{"compound": "YGaSe2", "space_group": "R-3m", "system": "(11-20) surface, slab thickness = 8.1 Å", "method": "r²SCAN", "theoretical smallest direct gap [eV]": 1.703}
{"compound": "Rb5Cl4I", "space_group": "C2/m", "system": "(110) surface, slab thickness = 13.4 Å", "method": "HSE12", "theoretical smallest direct gap [eV]": 5.134}
{"compound": "Tl3SeF", "space_group": "P21/m", "system": "(010) surface, 8.5 Å film", "method": "HSEsol", "theoretical smallest direct gap [eV]": 2.263}
{"compound": "CoAsTe", "space_group": "P213", "method": "HISS", "theoretical smallest direct gap [eV]": 1.423}
{"compound": "Sr2MgSb2", "space_group": "Cmc2_1", "system": "(110) surface, slab thickness = 9.2 Å", "method": "GGA-PBEsol", "theoretical smallest direct gap [eV]": 0.785}
{"compound": "BaSF", "space_group": "C2/m", "system": "(100) surface, slab thickness = 11.7 Å", "method": "HSE", "theoretical smallest direct gap [eV]": 2.935, "experiment": "bulk BaSF (C2/m): band gap = 2.7 eV (optical reflectance)"}
{"compound": "RbScTe2", "space_group": "R-3m", "system": "(11-20) surface, slab thickness = 4.3 Å", "method": "GGA-PBEsol", "theoretical smallest direct gap [eV]": 1.801}
{"compound": "RbBiF6", "space_group": "R-3", "system": "(11-20) surface, slab thickness = 11.7 Å", "method": "HISS", "theoretical smallest direct gap [eV]": 6.304}